zincblende Si0.5Ge0.5 in F-43m; DFT (PBEsol); calculated largest eigenvalue gap in the neighborhood of the Fermi level: 0.465 eV; calculated electronic gap between occupied and empty levels: 0.465 eV [measured: Si0.5Ge0.5 (alloy, amorphous): optical gap = 1.45 eV (film, hydrogenated a-Si,Ge:H, about 50 at.% Ge, glow discharge, Tauc plot)]
CdCr2Se4 in I41/amd; PBE0; calculated largest eigenvalue gap in the neighborhood of the Fermi level: 1.866 eV; calculated electronic gap between occupied and empty levels: 1.866 eV; maximum spin magnetic moment on a single atom: 3.233 Bohr magnetons [measured: CdCr2Se4 (spinel, Fd-3m): optical gap = 1.3 eV (298 K)]
Mg2ZnO3 in P-3m1, Sn incorporated on the Mg sublattice (Sn(Mg)), biaxial ε_∥ = +1.2% in (0001) ({111} in cubic indices), 1/8 substitution; LAK; calculated largest eigenvalue gap in the neighborhood of the Fermi level: 1.874 eV; calculated electronic gap between occupied and empty levels: 1.260 eV
ordered W0.5Mo0.5S0.25Se1.75 in P3m1, neutral Se vacancy (V(Se)) (site 4 of 7), calculated in a cell of 36 atoms; PBE+D3(BJ); calculated largest eigenvalue gap in the neighborhood of the Fermi level: 0.606 eV; calculated electronic gap between occupied and empty levels: 0.606 eV
ordered Sb2S1.5Te1.5, Sn incorporated on the Sb sublattice (Sn(Sb)) (site 2 of 2) in a sheet, 1-in-8 replacement; PBE+D3; calculated largest eigenvalue gap in the neighborhood of the Fermi level: 0.468 eV; calculated electronic gap between occupied and empty levels: 0.000 eV
MgZn2O3 in Cm; DFT (PBE); calculated largest eigenvalue gap in the neighborhood of the Fermi level: 1.327 eV; calculated electronic gap between occupied and empty levels: 1.327 eV [measured: MgZn2O3 (alloy, P63mc): band gap = 3.99 eV (film, optical transmission)]
CdSbS2Br in C2/m, neutral Sb vacancy, 30-atom cell; DFT (LDA) (remark: doubtful: the moment doesn't fit the electron count, so bands are partly filled on this k-mesh); calculated largest eigenvalue gap in the neighborhood of the Fermi level: 1.045 eV; calculated electronic gap between occupied and empty levels: 0.000 eV
ordered Mg0.5Cd0.25Zn0.25O in P3m1, neutral Mg vacancy (V(Mg)) (site 2 of 2), calculated in a cell of 32 atoms; hybrid DFT (HSE06); calculated largest eigenvalue gap in the neighborhood of the Fermi level: 1.777 eV; calculated electronic gap between occupied and empty levels: 0.305 eV; cell spin magnetic moment: 2 Bohr magnetons; maximum spin magnetic moment on a single atom: 0.424 Bohr magnetons
ordered In0.25Ga0.25Al0.5N in Pmm2; HSE06@PBE; calculated largest eigenvalue gap in the neighborhood of the Fermi level: 2.954 eV; calculated electronic gap between occupied and empty levels: 2.954 eV
GeSi2N4 in Pm, neutral Ge vacancy (V(Ge)) (site 2 of 2), calculated in a cell of 28 atoms; DFT (PBE); calculated largest eigenvalue gap in the neighborhood of the Fermi level: 3.096 eV; calculated electronic gap between occupied and empty levels: 0.000 eV
SnSi5Ge6 in P-4m2; DFT (PBE); calculated largest eigenvalue gap in the neighborhood of the Fermi level: 0.300 eV; calculated electronic gap between occupied and empty levels: 0.300 eV
ordered W0.25Mo0.75S1.5Se0.5 in Pmm2, Bi incorporated on the Se sublattice (Bi(Se)), 1-in-4 replacement; hybrid DFT (HSE06); calculated largest eigenvalue gap in the neighborhood of the Fermi level: 0.621 eV; calculated electronic gap between occupied and empty levels: 0.000 eV; cell spin magnetic moment: 0.999 Bohr magnetons; maximum spin magnetic moment on a single atom: 0.218 Bohr magnetons
ordered AlP0.5As0.5 in P3m1; HSEsol; calculated largest eigenvalue gap in the neighborhood of the Fermi level: 2.475 eV; calculated electronic gap between occupied and empty levels: 2.475 eV
ordered W0.5Mo0.5Te2 in P-3m1, neutral Te vacancy (V(Te)) (site 3 of 4), calculated in a cell of 36 atoms; DFT (LDA); calculated largest eigenvalue gap in the neighborhood of the Fermi level: 0.457 eV; calculated electronic gap between occupied and empty levels: 0.457 eV
GeSb2Se2Te2 in R3m, Cd incorporated on the Sb sublattice (Cd(Sb)) (next to 6 Se), 1-in-8 replacement; rVV10; calculated largest eigenvalue gap in the neighborhood of the Fermi level: 0.221 eV; calculated electronic gap between occupied and empty levels: 0.000 eV
ordered Mg0.5Zn0.5O in R-3m, N incorporated on the O sublattice (N(O)), 1-in-14 replacement; PBE+D4; calculated largest eigenvalue gap in the neighborhood of the Fermi level: 2.176 eV; calculated electronic gap between occupied and empty levels: 0.000 eV [measured: Mg0.5Zn0.5O (alloy): band gap = 4.5 eV (film, metastable solid solution)]
K6Si2O7 in P2_1/c, neutral O vacancy (V(O)) (site 4 of 4), calculated in a cell of 30 atoms; hybrid DFT (HSE06); calculated largest eigenvalue gap in the neighborhood of the Fermi level: 3.268 eV; calculated electronic gap between occupied and empty levels: 3.268 eV
ordered In0.5Ga0.375Al0.125N in Cm, Pb incorporated on the In sublattice (Pb(In)) (site 2 of 4), 1-in-8 replacement; PBEsol+D3(BJ); calculated largest eigenvalue gap in the neighborhood of the Fermi level: 0.310 eV; calculated electronic gap between occupied and empty levels: 0.000 eV
ordered Sn1.5Ge0.5SiN4 in Pm; hybrid DFT (HSE06); calculated largest eigenvalue gap in the neighborhood of the Fermi level: 2.495 eV; calculated electronic gap between occupied and empty levels: 2.495 eV
ordered Cd0.25Hg0.5Zn0.25Te in I-4, neutral Zn-on-Hg antisite (Zn(Hg)) (site 2 of 2), calculated in a cell of 32 atoms; DFT (PBE); calculated largest eigenvalue gap in the neighborhood of the Fermi level: 0.348 eV; calculated electronic gap between occupied and empty levels: 0.348 eV
SnO2 in Cmmm, Sb substituting for Sn (site 2 of 2), under +1% of biaxial strain in the (110) plane, 1 in 8; WC; calculated largest eigenvalue gap in the neighborhood of the Fermi level: 0.381 eV; calculated electronic gap between occupied and empty levels: 0.000 eV [measured: undoped SnO2 (rutile, P42/mnm): band gap = 3.7 eV (0 K)]
TiSiO4 in C2, Hf incorporated on the Ti sublattice (Hf(Ti)), 1-in-6 replacement; SCAN; calculated largest eigenvalue gap in the neighborhood of the Fermi level: 4.264 eV; calculated electronic gap between occupied and empty levels: 4.264 eV
Sc2PCl2I, Br incorporated on the I sublattice (Br(I)) in a sheet, 1-in-4 replacement; RPBE; calculated largest eigenvalue gap in the neighborhood of the Fermi level: 1.129 eV; calculated electronic gap between occupied and empty levels: 1.129 eV
GaGeTe, neutral Ge-on-Te antisite (Ge(Te)) in a sheet, calculated in a cell of 24 atoms; hybrid DFT (HSE06); calculated largest eigenvalue gap in the neighborhood of the Fermi level: 0.835 eV; calculated electronic gap between occupied and empty levels: 0.835 eV